First-principles data

r2SCAN meta-GGA run on NdCe5N6 (space group C2/m, #12) finished: volume = 16.5 Å^3/atom
r2SCAN meta-GGA run on Pt14PdMg (space group P4/mmm, #123) finished: volume = 15.2 Å^3/atom
r2SCAN meta-GGA run on Rb2GeO3 (space group P21/c, #14) finished: volume = 20.0 Å^3/atom; vs experimental value: volume 19.72 Å³/atom (diffraction)
r2SCAN meta-GGA run on PdIr2Mg3GdLa2 (space group Amm2, #38) finished: volume = 22.2 Å^3/atom
r²SCAN+rVV10 run on C12H18O7 (space group P-1) finished: volume = 8.8 Å^3/atom
r2SCAN meta-GGA run on PuLiRb2F6 (space group Fm-3m, #225) finished: volume = 16.4 Å^3/atom
r2SCAN meta-GGA run on Rh2Ni2Gd3Si4 (space group Immm, #71) finished: volume = 17.5 Å^3/atom
r2SCAN meta-GGA run on In4AuPtY2 (space group Amm2, #38) finished: volume = 22.3 Å^3/atom
r2SCAN meta-GGA run on Al3CuLa4O12 (space group Im-3m, #229) finished: volume = 11.0 Å^3/atom
r²SCAN+rVV10 run on C13H11N (space group Pc, #7) finished: volume = 9.3 Å^3/atom
r2SCAN meta-GGA run on Pt4Pd7Rh (space group P-3m1, #164) finished: volume = 15.0 Å^3/atom
r²SCAN+rVV10 run on BiPbTlS3 (space group P21/m, #11) finished: volume = 26.6 Å^3/atom
r²SCAN+rVV10 run on Tl3Bi3NpSe8 (space group R-3m) finished: volume = 31.0 Å^3/atom
r2SCAN meta-GGA run on AlAu12Ag3 (space group P4/mmm, #123) finished: volume = 17.2 Å^3/atom
r²SCAN+U run on U3InO10 (space group P-1, #2) finished: volume = 15.3 Å^3/atom
r2SCAN meta-GGA run on Y3Fe2Ru4 (space group P-1) finished: volume = 17.4 Å^3/atom
r2SCAN meta-GGA run on Ru2Sr2GeSi (space group P4mm, #99) finished: volume = 23.4 Å^3/atom
r²SCAN+rVV10 run on Bi4As3 (space group R-3m, #166) finished: volume = 27.7 Å^3/atom
r2SCAN meta-GGA run on Ni6Co2W (space group C2/m, #12) finished: volume = 11.0 Å^3/atom
r²SCAN+rVV10 run on PaCl3 (space group Cmcm) finished: volume = 29.0 Å^3/atom
r2SCAN meta-GGA run on Au4AgCa2Ge3 (space group P-4m2, #115) finished: volume = 20.8 Å^3/atom
r2SCAN meta-GGA run on In4RuY5 (space group P4/mmm, #123) finished: volume = 25.1 Å^3/atom
r2SCAN meta-GGA run on Ba4GaAl3 (space group Pmm2) finished: volume = 37.2 Å^3/atom
r²SCAN+U run on CaFe2Ti2P6O24 (space group R3, #146) finished: volume = 12.5 Å^3/atom
r2SCAN meta-GGA run on AcTaON2 (space group P1) finished: volume = 13.9 Å^3/atom
r²SCAN+rVV10 run on PtY6Te5 (space group C2/m, #12) finished: volume = 29.0 Å^3/atom
r2SCAN meta-GGA run on Cu3FeHf4 (space group Pmmm, #47) finished: volume = 16.5 Å^3/atom
r2SCAN meta-GGA run on Mg2GeS4 (space group I-42m, #121) finished: volume = 24.1 Å^3/atom
r²SCAN+rVV10 run on Pu3NpK3Te8 (space group R-3m, #166) finished: volume = 38.6 Å^3/atom
r2SCAN meta-GGA run on HoIrIn (space group P-62m) finished: volume = 20.9 Å^3/atom
r2SCAN meta-GGA run on Al2Mn5B2 (space group Cmce, #64) finished: volume = 11.4 Å^3/atom
r2SCAN meta-GGA run on RuLaGeF (space group P4/nmm, #129) finished: volume = 18.2 Å^3/atom